Computed values

Nb2TaTe6 in C2/m; r2SCAN+rVV10; calculated band gap 0.0 eV
α-cesium fluorosulfite in Pnma; an optimally tuned hybrid with spin-orbit coupling; calculated band gap 8.9 eV
orthorhombic calcium titanium oxide in Pnma; HSE06; calculated band gap 3.9 eV; vs expt.: band gap = 3.2 eV (powder, 295 K, UV-vis absorption)
AlInSe3 in P61; HSE06; calculated band gap 2.6 eV